DFT-r2SCAN gives V₂Au₃ (P4/nmm, tetragonal) (remark: doubtful) a bulk modulus of 146 GPa.
optB88-vdW predicts that Sr2Pt2Al3 (C2/m) has a density of states within about 0.2 eV of the Fermi energy of 0.413 states/eV per atom.
MS-PBEl gives In_Cr in CrIr₃ (Pm3̄m, cubic) (site fraction 1/8) (remark: doubtful: it includes the strain energy of another functional's geometry) a substitution energy E_sub of 1.5 eV.
PBEsol+DMFT predicts that ScMnFe₂C (P4/mmm, tetragonal) has a highest long-lived on-site d-electron moment in the paramagnetic (PM) phase of 1.362 μ_B and a maximum short-time (τ = 0) d-shell moment of 2.253 μ_B.
DFT-r2SCAN predicts that the (1 0 1) surface of ordered Mg₀.₈Zn₀.₂Y (P4/mmm, tetragonal) (10.8 Å thick) has an E_surf of 1.1 J/m².
r2SCAN+D3(BJ)-ATM predicts that Be_Cu (5-fold site) in α-copper(II) orthovanadate (site fraction 1/6) has a theoretical maximum bandgap in the neighbourhood of the Fermi energy of 0.719 eV and a theoretical energy of the lowest unoccupied state relative to the highest occupied state of 0.719 eV. As measured, undoped Cu3V2O8 (P-1) has a band gap of 2.18 eV (powder, diffuse reflectance).
vdW-DF2 predicts that ZrIrSi (Pnma, orthorhombic) has a theoretical band gap of 0.0 eV. In experiments on ZrIrSi (Pnma), the band gap is 0 eV (C37 (Co2Si type), a metal, no gap).
DFT-r2SCAN predicts that V_Cu (q = 0) in PtCu (I4₁/amd, tetragonal) (32-atom supercell) has an average outward breathing displacement of the defect's nearest neighbours of -0.025 Å and a max. displacement of host atoms of 0.048 Å.
HSEsol gives the (1 0 0) surface of ordered Mg₀.₅Cd₀.₅S (Pna2₁, orthorhombic) (7.1 Å thick) a theoretical band gap of 3.4 eV.
EV93 gives Rh_Ge (q = 0) in CaRh₂GaGe (I4mm, tetragonal) (25-atom supercell) a density of states within about 0.4 eV of the Fermi energy of 0.464 states/eV per atom.
MS-B86bl gives V_Ba (q = 0) in BaIr₂Sn₂ (I4/mmm, tetragonal) (25-atom supercell) a density of states within about 0.4 eV of the Fermi energy of 0.362 states/eV per atom.
DFT-HSE06 predicts that K₂In₂IBr₅ (P1, triclinic) has a mean separation ⟨d⟩ between bromine and its 4 closest neighbors of 3.204 Å.
SevenNet-0 (machine-learned potential) gives the (1 0 0) surface of Sc₂ZrAl₅ (I4/mmm, tetragonal) (4.1 Å thick) an E_surf of 1.5 J/m².
DFT (LDA) predicts that ordered AlSb₀.₃₇₅P₀.₆₂₅ (C2, monoclinic) (remark: doubtful: it includes the strain energy of another functional's geometry) has an AlP–AlSb mixing energy (P42/mnm endmembers as reference) of 62.17 meV atom⁻¹.
DFT-HSE06 predicts that ordered Mg₀.₂Zn₀.₈Sc (P4/mmm, tetragonal) (remark: doubtful: it includes the strain energy of another functional's geometry) has a ΔE_f of -0.3 eV atom⁻¹.
DFT-HSE06 gives Y2RhSi2 (C2/m) a density of states within about 0.4 eV of the Fermi energy of 0.471 states/eV per atom.
OFR2 gives Mg_Ag (next to 12 Ag) in PtAg₃ (P6̄m2, hexagonal) (with 16.7% magnesium) a density of states within about 0.4 eV of the Fermi energy of 0.356 states/eV per atom.
TM predicts that V_C (q = 0) in Ni₆In₂C (Fm3̄m, cubic) (36-atom supercell) has a density of states within about 0.4 eV of the Fermi energy of 0.511 states/eV per atom.
DFT-r2SCAN predicts that Hg₅O₄Cl₂ (Ibam, orthorhombic) has an a-axis length of 6.153 Å, a lattice parameter b of 11.78 Å and a c of 11.67 Å. Experiment gives Hg5O4Cl2 (Ibam) a = 6.105, b = 11.619, c = 11.71 Å (diffraction, on the paper's own axes).
DFT-PBEsol gives Ta₄Nb₂Si₂C₇P (Pm, monoclinic) (dopants close together) (remark: doubtful: the cells may differ in a second way, such as a distortion that only some of them made, so their differences needn't come from the stated change) an E_int of the pair (< 0 for attraction) of -4.003 eV.
DFT-r2SCAN gives RhCo₃Ag₂ (P1, triclinic) a cell volume per atom of 14 Å^3/atom.
DFT-r2SCAN gives Mg_Fe (site 2 of 4) in Fe₁₃Ge₃ (Pm3̄m, cubic) (site fraction 1/26) an a-axis length of 5.791 Å, an average distance from the dopant site to its 8 nearest neighbors of 2.555 Å and a per-atom volume change ΔV/V_0 of 1.169 %.
DFT-PBEsol predicts that α-tungsten trioxide (P4/nmm, tetragonal) has a cell volume per atom of 14 Å^3/atom. Experimentally, it has a volume of 13.83 Å³/atom (diffraction).
HSEsol+SOC gives the (010) surface of LaBiO2Se (P21/m) (6.1 Å film) an E_vac − E_VBM of 4.9 eV.